Experiment gives ScS (Fm-3m) a volume of 17.23 Å³/atom (diffraction).
Task: estimate the r2SCAN+rVV10 result for ScS in P63/mmc.
Answer: volume per atom 17.9 Å3/atom

Task: estimate the rev-vdW-DF2 result for Nb5Mo4Pd in P4/mmm.
Answer: net spin moment 0.00 μB per atom

Q: What does r2SCAN+rVV10 give for PrPt in Cmcm?
A: The ρ is 11.48 g cm⁻³, the E_compound − E_competing phases is 5 meV atom⁻¹ and the total density of states (TDOS) at EF is 0.64 per eV per atom.

Q: What does r2SCAN+rVV10, averaged at 300 K give for Rb2NaInI6 in Fm-3m?
A: The average hole effective mass is 1.25 m_0.

Q: What does DFT-r2SCAN give for ScTeCl in Pmmn?
A: The electron density-of-states effective mass is 2.33 m_0, the smallest principal value of the conduction-band effective mass tensor is 0.92 m_0, the m*e along the heaviest axis is 2.90 m_0, the vertical energy gap from the conduction band edge to the next band up is 0.02 eV, the valence-band DOS effective mass is 0.76 m_0 and the minimum eigenvalue of the hole effective-mass tensor is 0.18 m_0.

Task: estimate the DFT-r2SCAN result for RbNbOI4 in C2.
Answer: electron effective mass m* 1.78 m_0

Q: What does r2SCAN+rVV10 give for Sr5Ag6Te2 in R-3m (wavelength: 633, thickness: 10)?
A: The smallest principal plasma frequency ħω_p is 0.52 eV, the reflectivity at 633 nm is 48 %, the plasmonic quality factor −ε1/ε2 at 633 nm is 0.38, the perceptual lightness L* is 76, the a* (+ red, − green) is -9 and the color coordinate b* is 25.

Task: estimate the DFT-HSE06 result for InSn2Cl5 in P21/c.
Answer: calculated Eg 3.27 eV

Task: estimate the DFT-r2SCAN result for Nd3NbO7 in Cmc21.
Answer: ρ 6.63 g cm⁻³ and E_compound − E_competing phases -17 meV atom⁻¹

Q: What does r2SCAN with spin-orbit coupling, by independent particles and with the shift to HSE06's gap give for KNaSb2S4 in C2 (gap: HSE06, wavelength: 589, thickness: 500)?
A: The polarization anisotropy of the absorption onset with spin-orbit coupling is 0.43 eV, the upper limit of solar power conversion efficiency (PCE) for a 500 nm film with SOC included is 16.9 % and the independent-particle electronic dielectric constant ε∞ with SOC is 6.51.

Q: What does DFT-r2SCAN give for LiZrPt2 in P4/mmm?
A: The heat of formation is -0.96 eV atom⁻¹.

Q: What does a learned potential, quasi-harmonic to first order, on a structure that the potential relaxed and DFT didn't give for Ca4Pd7Ge6 in Im-3m?
A: The axial thermal expansivity (1/c)(dc/dT) at room temperature from an ML potential is 16.3 ppm/K.

Q: What does DFT-r2SCAN give for Mg2OsH6 in P-3m1?
A: The ρ is 4.25 g cm⁻³, the E_compound − E_competing phases is 125 meV atom⁻¹ and the cohesive energy per atom is 3.12 eV atom⁻¹.

Q: What does DFT-HSE06 give for Hg2SnSe4 in Pmn21?
A: The net spin moment is 0.00 μB per atom.

Measurements on AuCl (I41/amd) find a formation enthalpy of -34.7 kJ/mol (298.15 K).
Q: What does r2SCAN+rVV10 give for gold(I) chloride in I41/amd?
A: The heat of formation is -0.31 eV atom⁻¹.

Task: estimate the DFT-r2SCAN result for Cs2CdTiSe4 in Imm2.
Answer: net spin moment 0.00 μB per atom

Task: estimate the r2SCAN+rVV10 result for PtGa2Se4 in I4/m.
Answer: volume per atom 23.4 Å3/atom

Task: estimate the DFT-r2SCAN result for LiNbTe2 in P63/mmc.
Answer: net spin moment 0.00 μB per atom

Task: estimate the DFT-HSE06 result for rubidium germanium chloride in P21/m.
Answer: net spin moment 0.00 μB per atom

Q: What does r2SCAN, for the best-conducting or the mean polarisation give for MgInSn4 in Pmmm?
A: The lowest plasmon energy ħω_p (highest-conductivity or averaged polarization) is 12.96 eV.

Task: estimate the r2SCAN+rVV10 result for Si3(BO3)4 in I-43d.
Answer: calculated Eg 6.73 eV

Task: estimate the DFT-r2SCAN result for CuNbO3 in R3c.
Answer: heat of formation -2.10 eV atom⁻¹

Q: What does r2SCAN+D4 give for SiPCl in Pca21?
A: The heat of formation is -0.69 eV atom⁻¹.

Task: estimate the r2SCAN+rVV10 result for KP2 in Cmcm.
Answer: frequency of the softest optical mode at the Brillouin-zone center -51 cm^-1 and highest zone-centre vibrational wavenumber excluding the longitudinal-optical (LO) shift 541 cm^-1

Task: estimate the DFT-r2SCAN result for lithium zirconium nitride in P-3m1.
Answer: harmonic vibrational heat capacity per unit volume at 298 K calculated with r2SCAN 2.91 MJ/(m³·K)

Task: estimate the PBEsol, harmonic result for Heusler LaAg2In.
Answer: minimum PBEsol ω_opt at Γ (< 0 if imaginary) 81 cm^-1, GGA-PBEsol frequency of the top Gamma-point phonon excluding the LO shift 135 cm^-1, PBEsol frequency of the softest cell-doubling mode (negative values denote imaginary modes) -16 cm^-1, most negative phonon frequency (PBEsol, 0 if no imaginary modes) -16 cm^-1 and maximum phonon frequency (PBEsol) 145 cm^-1

Task: estimate the DFT-PBEsol result for Sr2MgCd2 in Immm.
Answer: heat of formation -0.26 eV atom⁻¹

Task: estimate the r2SCAN+rVV10 result for Zn(ClO4)2 in P21/c.
Answer: volume per atom 12.7 Å3/atom

Q: What does DFT-r2SCAN give for Na2Mg(CO3)2 in R-3?
A: The low-frequency dielectric constant is 6.7.

Q: What does DFT-r2SCAN give for Zn2PCl in I-42d?
A: The calculated Eg is 2.40 eV.

Q: What does DFT-r2SCAN give for Y2WRuB4 in Pmn21?
A: The heat of formation is -0.54 eV atom⁻¹.

Q: What does DFT-r2SCAN give for half-Heusler LiCdP?
A: The volume per atom is 18.8 Å3/atom.